First-principles data

Task: estimate the r²SCAN result for LN-type zinc metatitanate (temperature: 300).
Answer: lattice thermal conductivity along [001] at 300 K obtained by solving the BTE with r2SCAN force constants 5.71 W/(m K)

Task: estimate the r²SCAN result for FeHfTe (F-43m, cubic) (temperature: 300).
Answer: lattice thermal conductivity along [001] at 300 K obtained by solving the BTE with r2SCAN force constants 22.19 W/(m K)

Q: What does r²SCAN+rVV10 give for Tm2PtO2S2Cl2 (P-3m1) (temperature: 300)?
A: The lattice thermal conductivity along [001] at 300 K obtained by solving the BTE with r2SCAN force constants is 1.09 W/(m K).

Q: What does r²SCAN give for zinc-blende boron phosphide (temperature: 300)?
A: The lattice thermal conductivity along [001] at 300 K obtained by solving the BTE with r2SCAN force constants is 470.78 W/(m K).
Experimentally, BP (F-43m) has a thermal conductivity of 490 W/(m K) (295 K, time-domain thermoreflectance).